Computed values

crystal & symmetry & case & method & remark & result & experimental value \\
\hline
AlGaNAs & R3m & - & PBE & - & near-Fermi-level density of states (DOS, window half-width ≈ 0.2 eV) 0.144 states/eV per atom; average electron speed at the Fermi level 3.977 10⁵ m/s & - \\
Al2LaRbGe2 & Pmm2 & - & r2SCAN & - & near-Fermi-level density of states (DOS, window half-width ≈ 0.2 eV) 0.409 states/eV per atom & - \\
Fe2BiTiO6 & R3 & +4.5% biaxial strain in the (0001) plane, other dimensions held & PBE & - & near-Fermi-level density of states (DOS, window half-width ≈ 0.2 eV) 0.752 states/eV per atom; maximum spin magnetic moment on a single atom 3.501 μB & - \\
NbTiO4 & I-4m2 & - & PBE & - & near-Fermi-level density of states (DOS, window half-width ≈ 0.2 eV) 0.588 states/eV per atom; spin polarization ratio near the Fermi energy 73.46 %; maximum spin magnetic moment on a single atom 0.460 μB & - \\
TiTaNb2N4 & P4/mmm & - & optB86b-vdW & - & near-Fermi-level density of states (DOS, window half-width ≈ 0.2 eV) 0.477 states/eV per atom & - \\
δ-AuSn & P63/mmc & -2% uniaxial strain along [11-20] & WC & - & near-Fermi-level density of states (DOS, window half-width ≈ 0.2 eV) 0.324 states/eV per atom; average electron speed at the Fermi level 11.53 10⁵ m/s & - \\
Ru3BaO6 & R3m & - & PBEsol & doubtful: the cell's symmetry or starting geometry may have kept it from a lower structure & near-Fermi-level density of states (DOS, window half-width ≈ 0.2 eV) 0.736 states/eV per atom; spin polarization ratio near the Fermi energy -1.83 %; maximum spin magnetic moment on a single atom 0.138 μB & - \\
ordered Zr0.5Ti0.5N & P4/mmm & +0.5% biaxial strain in the (110) plane & PBEsol & - & near-Fermi-level density of states (DOS, window half-width ≈ 0.2 eV) 0.409 states/eV per atom; average electron speed at the Fermi level 7.426 10⁵ m/s; elastic strain energy 1.032 meV/atom; mean biaxial stress (tension positive) 3.276 GPa & - \\
NbSSe & - & nanosheet & AM05 & - & near-Fermi-level density of states (DOS, window half-width ≈ 0.2 eV) 0.918 states/eV per atom & - \\
Zn2CuMn & P4/mmm & - & PBE & - & near-Fermi-level density of states (DOS, window half-width ≈ 0.2 eV) 0.499 states/eV per atom; average electron speed at the Fermi level 5.252 10⁵ m/s; spin polarization ratio near the Fermi energy -33.39 %; maximum spin magnetic moment on a single atom 2.833 μB & - \\
In3Ag3Ni4 & P2/m & - & LAK & - & near-Fermi-level density of states (DOS, window half-width ≈ 0.2 eV) 0.563 states/eV per atom & - \\
PbSi2C2Sn & Imm2 & at 3 GPa & r2SCAN & - & near-Fermi-level density of states (DOS, window half-width ≈ 0.2 eV) 0.153 states/eV per atom & - \\
HfMoN2 & P-3m1 & - & LDA & doubtful & near-Fermi-level density of states (DOS, window half-width ≈ 0.2 eV) 0.260 states/eV per atom & - \\
Cd2GaY2As & Amm2 & - & PBE & doubtful & near-Fermi-level density of states (DOS, window half-width ≈ 0.2 eV) 0.342 states/eV per atom & - \\
Co3Pd2 & R-3m & +0.8% biaxial strain in the (001) plane & LDA & - & near-Fermi-level density of states (DOS, window half-width ≈ 0.2 eV) 1.040 states/eV per atom; spin polarization ratio near the Fermi energy -69.79 %; maximum spin magnetic moment on a single atom 1.832 μB & - \\
CuNiRu2 & Cm & - & PBEsol & - & near-Fermi-level density of states (DOS, window half-width ≈ 0.2 eV) 1.120 states/eV per atom; average electron speed at the Fermi level 2.468 10⁵ m/s & - \\
CuRh & P-6m2 & -1% biaxial strain in the (0001) plane & PBEsol & - & near-Fermi-level density of states (DOS, window half-width ≈ 0.2 eV) 1.365 states/eV per atom; average electron speed at the Fermi level 2.701 10⁵ m/s; elastic strain energy 3.608 meV/atom; mean biaxial stress (tension positive) -4.685 GPa; spin polarization ratio near the Fermi energy -4.37 % & - \\
SrSnBi2 & I4/mmm & +1.6% uniaxial strain along [110], other dimensions held & PBEsol & - & near-Fermi-level density of states (DOS, window half-width ≈ 0.2 eV) 0.596 states/eV per atom; elastic strain energy 1.451 meV/atom; applied uniaxial stress (σ > 0 for tension) 1.041 GPa & - \\
TiNbAl6 & C2/m & +2% biaxial strain in the (100) plane, other dimensions held & rev-vdW-DF2 & - & near-Fermi-level density of states (DOS, window half-width ≈ 0.2 eV) 0.358 states/eV per atom; elastic strain energy 11.58 meV/atom; mean biaxial stress (tension positive) 5.464 GPa & - \\
Cu2Ni2Ir & I4/mmm & - & PBEsol & - & near-Fermi-level density of states (DOS, window half-width ≈ 0.2 eV) 1.413 states/eV per atom; spin polarization ratio near the Fermi energy -49.24 %; maximum spin magnetic moment on a single atom 0.560 μB & - \\
CrTiCSi & R3m & on the lattice of TiMoCSi & LAK & - & near-Fermi-level density of states (DOS, window half-width ≈ 0.2 eV) 0.814 states/eV per atom; average electron speed at the Fermi level 2.591 10⁵ m/s & - \\
VBC & P-6m2 & - & r2SCAN & - & near-Fermi-level density of states (DOS, window half-width ≈ 0.2 eV) 0.572 states/eV per atom; average electron speed at the Fermi level 4.595 10⁵ m/s & - \\
rocksalt SnSb & Fm-3m & - & PBEsol & - & near-Fermi-level density of states (DOS, window half-width ≈ 0.2 eV) 0.434 states/eV per atom; average electron speed at the Fermi level 13.76 10⁵ m/s; G_Hill 25.22 GPa; polycrystalline Young's modulus (Hill) 66.33 GPa; elastic tensor component C11 137.0 GPa; elastic tensor component C12 21.10 GPa & - \\
SnIn & P3m1 & - & LDA & - & near-Fermi-level density of states (DOS, window half-width ≈ 0.2 eV) 0.476 states/eV per atom; average electron speed at the Fermi level 10.02 10⁵ m/s & - \\
1T-TiSe2 & P-3m1 & - & PBE+D3(BJ) & - & near-Fermi-level density of states (DOS, window half-width ≈ 0.2 eV) 0.313 states/eV per atom; average electron speed at the Fermi level 4.198 10⁵ m/s; isotropically averaged Drude plasma energy 2.822 eV; in-plane Drude plasma frequency 3.097 eV; ω_p ∥ c 2.173 eV; ⟨ρλ⟩ (orientational average) 30.18 10⁻¹⁶ Ω m² & plasma energy 0.992 eV (single crystal, in the basal plane, 300 K, Drude-Lorentz fit to infrared reflectance) \\
SrSnPb2 & P4/mmm & at 1 GPa & PBEsol & doubtful & near-Fermi-level density of states (DOS, window half-width ≈ 0.2 eV) 0.337 states/eV per atom; average electron speed at the Fermi level 4.913 10⁵ m/s & - \\
WTaS2Se2 & P-6m2 & -1.5% biaxial strain in the (0001) plane & PBE+D3(BJ) & - & near-Fermi-level density of states (DOS, window half-width ≈ 0.2 eV) 0.435 states/eV per atom; elastic strain energy 7.112 meV/atom; mean biaxial stress (tension positive) -3.934 GPa & - \\
AlSrSi & P-6m2 & - & PBEsol & - & near-Fermi-level density of states (DOS, window half-width ≈ 0.2 eV) 0.413 states/eV per atom; average electron speed at the Fermi level 5.804 10⁵ m/s & - \\
Cu3Zn2Al5 & Cm & +2.4% uniaxial strain along [001], other dimensions held & PBEsol+D3(BJ) & - & near-Fermi-level density of states (DOS, window half-width ≈ 0.2 eV) 0.288 states/eV per atom & - \\
ordered ReS1.5Se0.5 & P3m1 & - & rev-vdW-DF2 & - & near-Fermi-level density of states (DOS, window half-width ≈ 0.2 eV) 0.785 states/eV per atom & - \\
C2Si3 & Cm & - & revPBE & - & near-Fermi-level density of states (DOS, window half-width ≈ 0.2 eV) 0.122 states/eV per atom & - \\
L12 TaIr3 & Pm-3m & - & PBEsol & - & near-Fermi-level density of states (DOS, window half-width ≈ 0.2 eV) 0.370 states/eV per atom; average electron speed at the Fermi level 5.988 10⁵ m/s & - \\